First-principles data

tetragonal ThSbTe(100) slab [P4/nmm], 6.6 Å film by DFT-PBEsol => vacuum work function 3.63 eV
Pt3Ni5Si8 [Pm], Au substituting for Ni (site 5 of 5), 1 in 10 by DFT-PBE => near-Fermi-level density of states (DOS, window half-width ≈ 0.4 eV) 0.320 states/eV per atom
orthorhombic BaCaTiNbO6 [Pmmm] by DFT-PBE => theoretical bandgap 0.00 eV
β-tin(IV) nitride(0001) slab, 3.4 Å film by DFT (LDA) (remark: doubtful: the cells may differ in a second way, such as a distortion that only some of them made, so their differences needn't come from the stated change) => CBM depth below vacuum 4.87 eV
tetragonal hafnium dioxide(100) slab, 7.2 Å film by HSE06@PBE => CBM depth below vacuum 1.54 eV; vs measured: HfO2 (phase not stated): electron affinity = 2.7 eV
rhombohedral cobalt aluminide(10-10) slab [R-3m], 4.7 Å film by DFT-PBE => near-Fermi-level density of states (DOS, window half-width ≈ 0.2 eV) 0.712 states/eV per atom, near-E_F spin polarization -30.57 %, highest spin moment of any atom 1.495 μ_B
monoclinic GeSi2N4 [Pm], neutral Ge vacancy defect (site 2 of 2), 28-atom cell by DFT-PBE => theoretical max. energy gap near E_F 2.677 eV, theoretical energy of the lowest unoccupied state relative to the highest occupied state 0.000 eV
orthorhombic PtPd3Ni2Si3(010) slab [Amm2], 21.1 Å film by WC => vacuum work function 4.61 eV
hexagonal iron monotelluride(11-20) slab [P63/mmc], 8.0 Å film by DFT-r2SCAN (remark: doubtful) => vacuum work function 4.57 eV; vs measured: FeTe (P4/nmm): work function = 4.43 eV (film, 10 layers, (001) face, UPS)
potarite (PdHg) [P4/mmm], In replacing Hg, 1 in 16 by vdW-DF-cx (remark: doubtful: it includes the strain energy of another functional's geometry) => ΔE_sub -0.17 eV
thenardite-type silver(I) sulfate by DFT-r2SCAN => mean atomic volume 13.6 Å^3/atom; vs measured: volume = 13.40 Å³/atom (diffraction)
AlB2-type zirconium diboride(11-20) slab [P6/mmm], 4.7 Å film by DFT (LDA) (remark: doubtful: it includes the strain energy of another functional's geometry) => surface formation energy 3.84 J/m2
tetragonal ZrSnTe [P4/nmm] by LDA (VWN) (remark: doubtful) => near-Fermi-level density of states (DOS, window half-width ≈ 0.2 eV) 0.218 states/eV per atom
monoclinic ordered Sn0.1Ge0.9 [Cm], neutral Ge vacancy defect (site 2 of 9), 30-atom cell by GFN1-xTB (tight binding) => near-Fermi-level density of states (DOS, window half-width ≈ 0.4 eV) 0.331 states/eV per atom
W2S3Se [P21/m], sheet, 2 layers by PBE+D3(BJ) => VBM depth below vacuum 5.48 eV
rhombohedral ZnSiSb2 [R3m], Ge replacing Si, 1 in 13 by DFT-r2SCAN => near-Fermi-level density of states (DOS, window half-width ≈ 0.4 eV) 0.190 states/eV per atom
monoclinic Ga5AlSbP5 [Cm] by DFT-PBE (remark: doubtful: the gap is so narrow that the bands may be inverted) => hole eff. mass (directional harmonic avg.) 0.178 m_e
CuNi3, (111) film, about 8 Å thick, with Pt for the outermost Cu by AM05 => near-Fermi-level density of states (DOS, window half-width ≈ 0.2 eV) 1.625 states/eV per atom, near-E_F spin polarization -72.46 %, highest spin moment of any atom 0.624 μ_B
monoclinic Hf3ZrSn4S16 [P2/m] by DFT-r2SCAN => mass density 4.737 g/cm^3, average nearest-neighbor distance 2.551 Å, unit-cell parameter a 7.324 Å, lattice parameter b 7.346 Å, lattice constant c 10.52 Å, angle between the a and c axes of the conventional cell 90.22 deg
monoclinic TaNbO5 [Pm], W replacing Nb, 1 in 4 by DFT-PBE => unit-cell parameter a 3.856 Å, lattice parameter b 3.878 Å, lattice constant c 6.847 Å, mean dopant-site bond length (CN = 6) 1.960 Å, volume change per atom -0.472 %
phenacite-type germanium(IV) nitride, neutral N vacancy defect (site 2 of 2), 28-atom cell by DFT-PBE (remark: doubtful) => total magnetization of the cell 0.465 μ_B, highest spin moment of any atom 0.022 μ_B
rhombohedral BiSbTe3 [R3m], sheet, 2 layers by DFT-HSE06 => theoretical bandgap 0.70 eV
trigonal InAlPSb [P3m1], Si replacing P, 1 in 9 by DFT-PBE => unit-cell parameter a 4.227 Å, lattice constant c 7.204 Å, mean dopant-site bond length (CN = 4) 2.532 Å, volume change per atom -0.276 %
monoclinic ordered Sc0.8In0.2N [C2/m] by DFT-PBEsol (remark: without LO-TO splitting) => maximum zone-center phonon frequency (no LO-TO splitting) 595 cm⁻¹